Computed values

Formula & Space group & Case & Functional & Result & experiment \\
\hline
Ga$_4$AlN$_5$ & I$\bar{4}$ & - & PBEsol & a-axis length 7.071 Å; lattice parameter c 4.473 Å; volumetric mass density 5.583 g cm⁻³; mean NN distance 1.918 Å & - \\
Li2BiNbO6 & Amm2 & +3% uniaxial strain along [010] & PBE & a-axis length 5.877 Å; cell parameter along the b axis 6.980 Å; lattice parameter c 7.603 Å; volumetric mass density 4.385 g cm⁻³; mean NN distance 1.934 Å; minimum distance from Nb to its nearest neighbors 1.791 Å & - \\
Mo$_3$Co$_2$C & P4$_1$32 & - & PBE & a-axis length 6.687 Å & - \\
InGaO$_3$ & R$\bar{3}$ & [1$\bar{1}$00] axis strained uniaxially by -0.8% & PBE & a-axis length 5.266 Å; lattice parameter c 14.29 Å; volumetric mass density 6.710 g cm⁻³; mean NN distance 2.005 Å; minimum distance from O to its nearest neighbors 1.973 Å; longest center-to-vertex distance in the O coordination polyhedron 2.305 Å & - \\
SnSi4 & Cm & -1.2% biaxial strain in the (001) plane & PBEsol & a-axis length 6.827 Å; cell parameter along the b axis 3.951 Å; lattice parameter c 16.63 Å; volumetric mass density 3.453 g cm⁻³; mean NN distance 2.385 Å; minimum distance from Sn to its nearest neighbors 2.502 Å & - \\
Ti3C2Ge & P63/mmc & -2.4% biaxial strain in the (0001) plane & PBE & a-axis length 3.022 Å; lattice parameter c 18.14 Å; volumetric mass density 5.559 g cm⁻³; mean NN distance 2.200 Å; minimum distance from C to its nearest neighbors 2.069 Å; longest center-to-vertex distance in the C coordination polyhedron 2.172 Å & unstrained Ti3C2Ge (MAX phase, P63/mmc): a = 3.08, c = 17.76 Å; unstrained Ti3C2Ge (P63/mmc): density 5.55 g/cm³ \\
TaN & P-62m & - & PBEsol & a-axis length 5.186 Å; lattice parameter c 2.896 Å; volumetric mass density 14.40 g cm⁻³; mean NN distance 2.078 Å & a = 5.191, c = 2.906 Å (ε, hexagonal), density 14.3 g/cm³ (ε, hexagonal) \\
Pb$_4$SnS$_5$ & R$\bar{3}$m & - & PBEsol & a-axis length 4.150 Å; lattice parameter c 50.84 Å; volumetric mass density 7.276 g cm⁻³; mean NN distance 2.927 Å & - \\
Na$_4$HgVO$_5$ & Cmcm & - & PBE+U & a-axis length 9.864 Å; cell parameter along the b axis 5.805 Å; lattice parameter c 11.09 Å & - \\
Tl$_3$AsSe$_3$ (thallium arsenic selenide) & R3m & - & r2SCAN & a-axis length 10.08 Å; lattice parameter c 7.191 Å; volumetric mass density 7.282 g cm⁻³; mean NN distance 2.733 Å; minimum distance from Tl to its nearest neighbors 3.173 Å & a = 9.8, c = 7.08 Å, density 7.83 g/cm³ \\
orthorhombic SiSe2 & Ibam & +1.5% biaxial strain in the (100) plane & r2SCAN+D3(BJ) & a-axis length 5.890 Å; lattice parameter c 5.927 Å; volumetric mass density 3.607 g cm⁻³; mean NN distance 2.287 Å; minimum distance from Si to its nearest neighbors 2.287 Å; longest center-to-vertex distance in the Si coordination polyhedron 2.287 Å & SiSe2 (Ibam): a = 5.76, b = 6.03, c = 9.76 Å (diffraction, on the paper's own axes); unstrained SiSe2 (Ibam): density 3.65 g/cm³ \\
Sn$_3$Ge$_3$Si$_4$ & Imm2 & - & PBE & a-axis length 4.142 Å; cell parameter along the b axis 4.172 Å; lattice parameter c 29.76 Å; volumetric mass density 4.433 g cm⁻³; mean NN distance 2.512 Å & - \\